{"compound": "CaZn2N2", "space_group": "P-3m1", "method": "DD-r²SCANH with spin-orbit coupling", "computed energy gap [eV]": 2.05, "measured": "band gap 1.9 eV (crystalline CaZn2N2, powder, 300 K, optical absorption)"}
{"compound": "MgTe", "space_group": "F-43m", "method": "r2SCAN", "computed energy gap [eV]": 3.08, "measured": "band gap 3.67 eV (2 K)"}
{"compound": "Na2Ag5Zn5", "space_group": "Pmmm, #47", "method": "r2SCAN", "cell volume per atom [Å³/atom]": 18.3}
{"compound": "Cd3ZnSe4", "space_group": "P-43m", "system": "(331) surface", "method": "r2SCAN", "surface energy σ [J/m²]": 0.49}
{"compound": "Ca5Si2N6", "space_group": "C2/c", "method": "HSE06", "computed direct band gap [eV]": 3.55}
{"compound": "discandium trisulfide (Sc2S3)", "space_group": "Fddd, #70", "system": "Zn-for-Sc substitution", "method": "the study of a defect (r²SCAN, against HSE06's band edges, with one trapped carrier's self-interaction removed)", "defect formation energy (DFE) with E_F at the center of the band gap, under defect-favoring growth conditions [eV]": 1.18}
{"compound": "Hf4GaC3", "space_group": "P63/mmc, #194", "method": "r2SCAN", "ΔE_f [eV per atom]": -0.99}
{"compound": "In3Ga5O12", "space_group": "Cm", "method": "r2SCAN", "ΔE_f [eV per atom]": -1.98}
{"compound": "ordered Hf0.5Ti0.5O2", "space_group": "P21212, #18", "system": "neutral Hf vacancy", "method": "r2SCAN", "total magnetic moment change ΔM upon vacancy formation [μ_B]": 0.00}
{"compound": "ZrCuGa2", "space_group": "P4/mmm", "method": "r2SCAN", "shear modulus of elasticity [GPa]": 71, "E-modulus [GPa]": 179}
{"compound": "Zr9O2N4", "space_group": "P-3c1", "system": "(10-12) surface", "method": "r2SCAN", "workfunction [eV]": 2.98}
{"compound": "ordered CaSn1.875Si0.125O5", "space_group": "Cm, #8", "method": "HSE06", "cell volume per atom [Å³/atom]": 14.0}